GaAl3P2As2 (Pm) (+2.4% uniaxial strain along [001]) was studied in HSE06@PBE, where its calculated smallest valence-to-conduction band gap at the same k-point equals 1.935 eV.
Within LDA, Pb3ZrSn2O9 (P4/mmm) is found to have a directional harmonic mean hole mass ⟨1/mh*⟩⁻¹ of 1.624 m_0.
SbB5P6 (Amm2) was studied in PBE+D3(BJ), where its atomic volume equals 16.2 Å³ per atom.
ordered GaTe0.25Se0.25S0.5 (P3m1) was studied in PBEsol0, where its calculated smallest valence-to-conduction band gap at the same k-point equals 1.651 eV.
Within PBE, TiCoAl2 (P4/mmm) is found to have a product of resistivity and electron mean free path in the ab plane of 9.846 10⁻¹⁶ Ω m² and a ρλ along the c-axis of 10.23 10⁻¹⁶ Ω m².
ScMg2Se3F (P-6m2) ((0001) in-plane biaxial strain of +3%) was studied in WC, where its E_strained − E_unstrained equals 17.17 meV/atom and its average in-plane stress (tensile positive) equals 4.818 GPa.
Within PBE, K2FeGaAs2 (Cmce) is found to have a formation energy of -0.25 eV atom⁻¹.
Within PBE, Cd2AsCl (P3m1) ((0001) in-plane biaxial strain of -3.6%) is found to have a relative change in the (0001) interplanar spacing of 3.678 %.
Sn3GeO8 (Immm) (+1.5% biaxial strain in the (100) plane, other dimensions held) was studied in r²SCAN, where its directional harmonic mean hole mass ⟨1/mh*⟩⁻¹ equals 1.450 m_0, its E_strained − E_unstrained equals 6.017 meV/atom and its average in-plane stress (tensile positive) equals 5.963 GPa.
Within rev-vdW-DF2, TiSSe (P-3m1) is found to have a density of states at the Fermi level of 0.206 states/eV per atom, a VRH shear modulus G of 18.92 GPa, a Young's modulus (Voigt–Reuss–Hill average) of 49.40 GPa, an elastic tensor component C11 of 134.0 GPa, an elastic tensor component C12 of 45.71 GPa and an elastic tensor component C13 of 15.87 GPa.
ordered Sc0.5In0.5N (R-3m) ((11-20) in-plane biaxial strain of +1%) was studied in HSE06+SOC, where its calculated smallest valence-to-conduction band gap at the same k-point equals 3.596 eV.
In experiments on MoP (P-6m2), the volume is 14.35 Å³/atom (diffraction). Within PBEsol, MoP (molybdenum phosphide) (P-6m2) is found to have an atomic volume of 14.1 Å³ per atom.
Al3P2As (P3m1) (-0.75% strain applied along the [0001] axis) was studied in PBEsol, where its lowest optical phonon frequency at Γ (imaginary shown as negative) equals 73.54 cm^-1.
Within PBEsol, ordered Mg0.2Cd0.4Zn0.4Te (Imm2) ((001) in-plane biaxial strain of -2%) is found to have a calculated smallest valence-to-conduction band gap at the same k-point of 1.058 eV.
Experiment gives unstrained SrRuO3 (perovskite, Pnma) an ordered moment of 1.4 μB (for Ru, neutron diffraction). tetragonal perovskite SRO (I4/mcm) (-2.4% strain applied along the [100] axis) was studied in PBEsol, where its density of electronic states g(E) within roughly 0.2 eV on either side of the Fermi level equals 0.544 states/eV per atom, its electron spin polarization in an energy window around EF equals -17.92 %, its largest single-site spin moment (m_max) equals 1.094 Bohr magnetons, its E_strained − E_unstrained equals 4.346 meV/atom and its uniaxial stress (tension positive) equals -4.651 GPa.
Within PBE, cubic perovskite barium zirconate ((111) in-plane biaxial strain of -2%) is found to have an E_strained − E_unstrained of 11.56 meV/atom and an average in-plane stress (tensile positive) of -6.022 GPa.
Measurements on LiNbO3 (R-3) find a highest zone-centre phonon of 738 cm⁻¹ (powder, Raman scattering). ilmenite-type lithium niobate (R-3) was studied in PBEsol (remark: without LO-TO splitting), where its highest optical phonon frequency at Γ equals 774 cm^-1.
AgAu2N (P4/mmm) was studied in SevenNet-0 (machine-learned potential), where its atomic volume equals 19.9 Å³ per atom.
Within PBE+D3, Mg3N2O8 (P21/c) (-1% uniaxial strain along [001]) (remark: doubtful) is found to have a directional harmonic mean hole mass ⟨1/mh*⟩⁻¹ of 6.754 m_0.
CdZnO2 (P3m1) (-1% uniaxial strain along [0001]) was studied in PBEsol (remark: without LO-TO splitting), where its highest optical phonon frequency at Γ equals 549 cm^-1.
Within PBE, GeSi2N4 (P2_1/m) is found to have a calculated E_gap of 3.71 eV.
Within r²SCAN, Lu2Ni3Si5 (Ibam) ([010] axis strained by +2%, remaining dimensions unchanged) is found to have a density of electronic states g(E) within roughly 0.4 eV on either side of the Fermi level of 0.264 states/eV per atom.
IrPtO4 (Cmmm) (-2% strain applied along the [100] axis) was studied in PBE, where its calculated E_gap equals 0.00 eV.
GeSi3O8 (C2/m) (+1% biaxial strain in the (100) plane, other dimensions held) was studied in PBEsol, where its average nearest-neighbor distance equals 1.792 Å, its shortest Ge nearest-neighbour distance equals 1.874 Å and its distance from germanium to the furthest atom in its first coordination sphere equals 1.911 Å.
Within PBEsol, MgZn4O5 (Cm) (-0.5% biaxial strain in the (100) plane) is found to have an atomic volume of 11.8 Å³ per atom.
AlB3N2P2 (Pmm2) was studied in HSE06@PBE, where its calculated E_gap equals 1.12 eV.
Within PBE, ScGaO3 (Cm) is found to have a formation energy of -2.60 eV atom⁻¹.
Within PBE, MgZn2O3 (P-3m1) is found to have an atomic volume of 10.0 Å³ per atom.
Within r²SCAN, K6ZnS4 (P6_3mc) ([11-20] axis strained by +1.5%, remaining dimensions unchanged) (remark: doubtful) is found to have a directional harmonic mean hole mass ⟨1/mh*⟩⁻¹ of 1.557 m_0.
Within Stillinger-Weber (force field), ordered HgTe0.75Se0.25 (P-43m) (remark: without LO-TO splitting) is found to have a highest optical phonon frequency at Γ of 198 cm^-1.
Within PBE, ordered TiSi0.5Ge0.5 (Pmmm) ((100) in-plane biaxial strain of +2.4%) is found to have a lowest optical phonon frequency at Γ (imaginary shown as negative) of 46.99 cm^-1.
Within PBE, ordered Ge0.5Si3Sn0.5C3 (R3m) (-2% strain applied along the [11-20] axis) is found to have an atomic volume of 12.3 Å³ per atom.